{"compound": "W4Se3Te5", "space_group": "P3m1", "system": "+1.6% biaxial strain in the (0001) plane", "method": "GGA-PBE", "calculated band-gap energy [eV]": 0.48}
{"compound": "DyLaRu6C4", "space_group": "P6/mmm", "system": "biaxial ε_∥ = +2.4%, (11-20) plane", "method": "GGA-PBE", "calculated band-gap energy [eV]": 0.00}
{"compound": "SnSi3", "space_group": "R3m", "method": "GW (G0W0@PBEsol)", "calculated band-gap energy [eV]": 0.62}
{"compound": "Bi2Te3", "system": "sheet, -1% biaxial strain in its plane", "method": "PBE+D3", "calculated band-gap energy [eV]": 1.06}
{"compound": "Hf2TiVO8", "space_group": "P2", "system": "-1.2% uniaxial strain along [010]", "method": "GGA-PBEsol", "calculated band-gap energy [eV]": 0.00}
{"compound": "IrCu3Al8", "space_group": "C222", "system": "biaxial ε_∥ = +1.5%, (010) plane", "method": "GGA-PBE", "calculated band-gap energy [eV]": 0.00}
{"compound": "Sc2Ge2S5", "system": "two-dimensional (2D) nanosheet", "method": "DFT-LDA", "calculated band-gap energy [eV]": 1.00}
{"compound": "BaSnO2S", "space_group": "P4/mmm", "system": "8 GPa", "method": "GGA-PBE", "calculated band-gap energy [eV]": 0.00}
{"compound": "β-Si3N4", "space_group": "P63/m", "system": "-0.75% biaxial strain in the (10-10) plane", "experiment": "unstrained Si3N4 (amorphous): band gap 5.0 eV (stoichiometric)", "method": "HSE06@PBE", "calculated band-gap energy [eV]": 5.93}
{"compound": "Ga3Al3P5As", "space_group": "Pmm2", "method": "HSE06@PBE", "calculated band-gap energy [eV]": 2.08}
{"compound": "cubic Laves phase YAl2", "experiment": "band gap 0 eV (a metal, no gap)", "method": "rev-vdW-DF2", "calculated band-gap energy [eV]": 0.00}
{"compound": "Zr2Fe2AsI", "space_group": "R3m", "method": "GW (G0W0@PBE)", "calculated band-gap energy [eV]": 0.24}
{"compound": "TeSe11", "space_group": "C2", "system": "+2.4% (001) biaxial strain, out-of-plane dimension fixed", "method": "HSE06@PBE", "calculated band-gap energy [eV]": 0.99}
{"compound": "Si3C", "space_group": "P-4m2", "method": "WC", "calculated band-gap energy [eV]": 0.00}
{"compound": "BN", "space_group": "P-6m2", "experiment": "optical gap 6.04 eV (deep-UV cryogenic micro-photoluminescence of the exciton)", "method": "HSE", "calculated band-gap energy [eV]": 5.62}
{"compound": "Sb2POBr", "space_group": "P4/nmm", "system": "on the lattice of Sb2POCl", "method": "DFT-LDA", "calculated band-gap energy [eV]": 0.00}
{"compound": "MgZn5O6", "space_group": "P3m1", "method": "GGA-PBE", "calculated band-gap energy [eV]": 0.99}
{"compound": "Bi5SbTe6", "space_group": "P3m1", "system": "biaxial ε_∥ = +0.75%, (0001) plane", "method": "HSE06@PBE", "remark": "doubtful: the gap is so narrow that the bands may be crossed or inverted", "calculated band-gap energy [eV]": 0.04}
{"compound": "B2AlN3", "space_group": "R3", "method": "HSE03", "calculated band-gap energy [eV]": 6.02}
{"compound": "Sc3LaO6", "space_group": "R3", "method": "HSE", "calculated band-gap energy [eV]": 5.99}
{"compound": "NbTi2MoC4", "space_group": "Cmm2", "method": "rSCAN", "calculated band-gap energy [eV]": 0.00}
{"compound": "NaYBi6", "space_group": "P4/mmm", "system": "+1.5% axial strain in the [001] direction", "method": "GGA-PBEsol", "calculated band-gap energy [eV]": 0.00}
{"compound": "Sr2ZrHfO6", "space_group": "Amm2", "method": "PBEsol+U", "calculated band-gap energy [eV]": 3.47}
{"compound": "Sr2Hg4CdTl", "space_group": "R-3m", "method": "WC", "calculated band-gap energy [eV]": 0.00}
{"compound": "wurtzite HgTe", "system": "lattice fixed to that of CdTe", "experiment": "unstrained HgTe (F-43m): band gap 0 eV (a semimetal, at an unstated temperature)", "method": "PBEsol0", "remark": "doubtful: the k-mesh, or the interpolation on it, may be too coarse", "calculated band-gap energy [eV]": 0.60}
{"compound": "SrGa2P2", "space_group": "P6_3/mmc", "method": "HSE06@PBE", "calculated band-gap energy [eV]": 0.76}
{"compound": "Nb4AsP3", "space_group": "C2", "system": "biaxial ε_∥ = +2.4%, (001) plane", "method": "revTPSS", "calculated band-gap energy [eV]": 0.00}
{"compound": "NbNiSi", "space_group": "F-43m", "system": "biaxial ε_∥ = -0.75%, (111) plane", "method": "GGA-PBE", "calculated band-gap energy [eV]": 0.00}
{"compound": "Mg2CaSn2S5", "space_group": "I4/mmm", "method": "WC", "calculated band-gap energy [eV]": 0.00}
{"compound": "TaMoSe4", "space_group": "P-6m2", "system": "biaxial ε_∥ = +1%, (0001) plane", "method": "PBE+D3(BJ)", "calculated band-gap energy [eV]": 0.00}
{"compound": "rhombohedral perovskite BiAlO3", "method": "GGA-PBEsol", "calculated band-gap energy [eV]": 2.79}
{"compound": "HfZr3O8", "space_group": "C2/c", "method": "HSE06@PBE", "calculated band-gap energy [eV]": 6.15}